Simulation summary

SevenNet-l3i5 (machine-learned potential) run on zincblende zinc telluride finished: volume = 30 Å³/atom [expt.: volume = 28.22 Å³/atom (diffraction)]
PBE run on CO4Sn in Cc finished: density = 4.015 g/cm³, mean distance to the nearest neighbour = 1.599 Å, lattice constant a = 10.06 Å, lattice constant b = 8.614 Å, lattice constant c = 4.051 Å, β of the conventional cell = 113.5 °
PET-OMAD-S (machine-learned potential) run on MoSi4W in Cmmm, +3% biaxial strain parallel to (100), zero out-of-plane strain finished: energy relative to the unstrained cell = 38.17 meV/atom, mean in-plane stress, positive in tension = 14.18 GPa
PBE+D3(BJ) run on Sn4S5Se3 in Cm, Cm order with 50% unlike pairs finished: energy relative to the Cm order with 33% unlike pairs = -2.210 meV/atom